When HgZn3S4 [R3m] is calculated with GGA-PBEsol (remark: without LO-TO splitting), the highest Γ-point phonon frequency is 337 1/cm.
We ran r2SCAN meta-GGA on Ga3AlBP5 [R3m] (-0.75% uniaxial strain along [11-20]) and found that its wavenumber of the lowest-lying optical phonon at the Brillouin zone centre (negative if imaginary) is 64.83 1/cm.
We ran r2SCAN meta-GGA on RuTe2 [Pa-3] (at 2 GPa) and found that its isotropic Poisson ratio (VRH) is 0.223, its longitudinal sound speed in the polycrystalline material is 5.256 km s⁻¹, its polycrystalline transverse sound velocity is 3.137 km s⁻¹ and its Debye temperature from elastic constants is 369.4 K.
We ran HSE03 on intermetallic TiPtZn [Cmcm] and found that its theoretical bandgap energy is 0.00 eV.
In the lab, unstrained Ta (Im-3m) shows a resistivity of 12.4 μΩ cm (bulk), a resistivity of 13.5 μΩ cm (bulk) and an electron–phonon coupling constant of 0.69 (empirical, from tunnelling, Tc and specific heat). We ran GGA-PBEsol on body-centered cubic elemental tantalum (-0.5% (111) biaxial strain) and found that its phonon contribution to the basal-plane electrical resistivity at 300 K is 12.43 μΩ cm, its c-axis ρ$_{e}$-ph at 300 K is 12.44 μΩ cm, its dimensionless electron–phonon coupling λ$_{el}$-ph is 0.948 and its electron MFP at 300 K is 3.673 nm.
We ran r2SCAN meta-GGA on the calcium indium copper phosphide Ca$_{2}$InCuP$_{2}$ [P$\bar{6}$m2] (remark: without LO-TO splitting) and found that its highest Γ-point phonon frequency is 352 1/cm.
When intermetallic Mg$_{2}$Zr$_{3}$Cu [P4/mmm] is calculated with GGA-PBEsol, the ρ$_{0}$ × λ (∥ c) is 32.40 10⁻¹⁶ Ω m².
We ran PET-OMat-S (machine-learned potential) on GaIn$_{4}$N$_{2}$Sb$_{3}$ [R3m] and found that its Hill shear modulus is 14.02 GPa, its VRH Young's modulus is 38.27 GPa, its second-order elastic constant C$_{11}$ is 58.14 GPa, its second-order elastic constant C$_{12}$ is 35.32 GPa, its second-order elastic constant C$_{13}$ is 38.34 GPa and its second-order elastic constant C$_{33}$ is 97.36 GPa.
When Cs$_{2}$SSb$_{2}$Se$_{3}$ [P1] is calculated with r2SCAN meta-GGA, the atomic volume is 40.5 Å3/atom.
Measurements on LaMn2Ge2 (I4/mmm) find an ordered moment of 3 μB (for Mn, 2 K, neutron diffraction). When the lanthanum manganese germanide LaMn$_{2}$Ge$_{2}$ [Fmmm] is calculated with GGA-PBEsol, the electronic density of states near the Fermi level (within about 0.4 eV) is 0.699 states/eV per atom, the degree of spin polarisation around E$_{F}$ is -23.56 % and the highest spin moment of any atom is 2.018 μB.
We ran HSE06 hybrid DFT on ScZrIr2 [P4/mmm] and found that its Debye temperature from elastic constants is 326.6 K.
We ran r2SCAN meta-GGA on the yttrium indium aluminum nitride YIn$_{2}$AlN$_{4}$ [Pm] and found that its atomic volume is 14.7 Å3/atom.
When RbNa2CuSe2 [I4mm] is calculated with HSE06 hybrid DFT, the theoretical E$_{g}$^dir is 3.195 eV and the median energy of optical transitions is 6.377 eV.
We ran HSE06+BSE on ZrGeO$_{4}$ (zirconium orthogermanate) [I4$_{1}$/a] (+1.5% biaxial strain in (001), no Poisson relaxation) and found that its n$_{BSE}$(589 nm) is 2.208.
When the cesium thallium tantalum selenide Cs$_{2}$TlTaSe$_{4}$ [I$\bar{4}$2m] is calculated with rev-vdW-DF2, the theoretical bandgap energy is 2.25 eV.
We ran r2SCAN meta-GGA on NiAs-type aluminum monophosphide (under 4 GPa) (remark: without LO-TO splitting) and found that its highest Γ-point phonon frequency is 475 1/cm.